Experimentally, unstrained BiVO4 (I41/amd) has a highest zone-centre phonon of 858 cm⁻¹ (Raman). We ran DFT-PBEsol on tetragonal zircon BiVO4 (I41/amd) (+0.8% biaxial strain in the (001) plane) (remark: without LO-TO splitting) and found that its highest optical phonon frequency at Γ is 855 cm^-1.
We ran DFT-PBEsol on ScPt2In (P63/mmc) and found that its mean density of states in a window of roughly ±0.2 eV centred on EF is 0.587 states/eV per atom, its VRH shear modulus G is 37.97 GPa, its modulus of elasticity (Hill average) is 105.3 GPa, its elastic stiffness constant C11 is 225.5 GPa, its elastic stiffness constant C12 is 136.7 GPa and its elastic stiffness constant C13 is 113.9 GPa.
We ran vdW-DF-cx on TiRuFeAl (I-4m2) and found that its magnetic moment per atom is 0.2 μ_B/atom.
We ran DFT-r2SCAN on Rb2NbF4 (Fmmm) and found that its volume is 18 Å^3/atom.
We ran DFT (LDA) on VS2 (R3m) and found that its magnetic moment per atom is 0.1 μ_B/atom.
We ran r2SCAN+D3(BJ) on Hf3STe5 (R3) and found that its computed band gap Eg is 0.0 eV.
When LaSc2Zn (P4mm) is calculated with DFT-HSE06, the mean density of states in a window of roughly ±0.2 eV centred on EF is 1.188 states/eV per atom, the Fermi-surface average of vF is 1.907 10⁵ m/s, the elastic stiffness constant C11 is 78.21 GPa, the elastic stiffness constant C12 is 24.26 GPa, the elastic stiffness constant C13 is 43.78 GPa and the elastic stiffness constant C33 is 66.83 GPa.
We ran DFT-HSE06 on MgBeZnTe3 (P3m1) and found that its computed smallest valence-to-conduction band gap at the same k-point is 2.805 eV and its hole effective mass (harmonic mean over directions) is 0.311 m_0.